First-principles data

crystal, space group, case, measured, functional, remark, result
BaLaFeNbO6, No. 82, -, -, r2SCAN, -, magnetic moment 0.4 μB per atom
TaAu6Sb, No. 123, -, -, TM, -, theoretical band gap 0.0 eV
Zr6C, No. 162, -, -, MS-PBEl, -, volume 21 Å³ per atom
ScMnGe, No. 139, -, -, optPBE-vdW, -, formation energy -0.5 eV per atom
CTe2 (carbon ditelluride), No. 64, at 6 GPa, -, vdW-DF-C09, without LO-TO splitting, highest zone-center phonon 875 cm⁻¹
L21 MnCo2Al, -, -, saturation moment per atom 1 μB, PBEsol, -, magnetic moment 1.0 μB per atom
Sr2LaTaO6, No. 148, -, -, PBEsol, -, formation energy -3.2 eV per atom
NbAu3, No. 59, -, -, r2SCAN, -, density 16.34 g/cm³; mean distance to the nearest neighbour 2.804 Å; lattice constant a 4.726 Å; lattice constant b 6.109 Å; lattice constant c 4.814 Å; mean distance from the Nb site to its 12 nearest neighbours 2.905 Å
C7H5Br2NO2, No. 2, -3% uniaxial strain along [001], -, optB86b-vdW, -, theoretical band gap 2.7 eV
ScSn2TaO6, No. 225, -, -, PBEsol, -, formation energy -2.3 eV per atom
CrBrI2, No. 38, -, -, optPBE-vdW, not the ground state; doubtful, electron effective mass 0.88 electron masses
Ag2ZnSiSe2Te2, No. 5, -, -, optB86b-vdW, -, theoretical band gap 0.3 eV
CuN2, No. 166, on the lattice of CuO2, -, LDA, -, density of states within about 0.2 eV of the Fermi level 0.463 states/eV per atom; mean Fermi velocity 3.846 10⁵ m/s
Ca2AuO2Cl, R-3m, -1% biaxial strain in the (0001) plane, -, PBEsol, -, "energy relative to the unstrained cell 1.650 meV/atom; mean in-plane stress, positive in tension -1.276 GPa"
C5H13Cl3N2Zn, No. 4, -, -, DD-r2SCANH, -, theoretical smallest direct gap 8.750 eV
rhombohedral diantimony triselenide, -, -, Sb2Se3 (Pnma): formation enthalpy -127.7 kJ/mol (298 K), rVV10, -, formation energy -0.3 eV per atom
In5AlN4P2, P3m1, -, -, PBEsol, -, volume 17 Å³ per atom
ZrTi2Pt3Si3, No. 156, -2% biaxial strain in the (0001) plane, -, HSE06, doubtful: the result may have an error that comes from the set-up or the analysis, electron effective mass 0.72 electron masses
ordered LiMg0.5Cd0.5Sb, No. 115, -, -, r2SCAN, -, elastic constant C13 26.34 GPa; elastic constant C33 70.60 GPa; elastic constant C44 31.47 GPa; Poisson's ratio (Hill average) 0.227; longitudinal speed of sound in a polycrystal 4.191 km/s; transverse speed of sound in a polycrystal 2.489 km/s
PtPdAgGa, P4mm, -, -, PET-OMAD-S (machine-learned potential), -, volume 15 Å³ per atom
eriochalcite (H4CuO2Cl2), -, at 2.5 GPa, -, LDA+U, -, magnetic moment 0.1 μB per atom
Al4CO4 (aluminium tetraoxycarbide), No. 36, -1% uniaxial strain along [100], unstrained Al4CO4 (Cmc21): volume 12.46 Å³/atom (diffraction), HSE06, -, volume 12 Å³ per atom
PtZn, No. 59, -, -, HSE06, -, transverse speed of sound in a polycrystal 1.874 km/s; elastic Debye temperature 256.7 K
Ti2FeCu, No. 123, -, -, MACE-MPA-0 (machine-learned potential), -, shear modulus (Hill average) 43.22 GPa; Young's modulus (Hill average) 116.7 GPa; elastic constant C11 184.3 GPa; elastic constant C12 104.5 GPa; elastic constant C13 111.1 GPa; elastic constant C33 150.9 GPa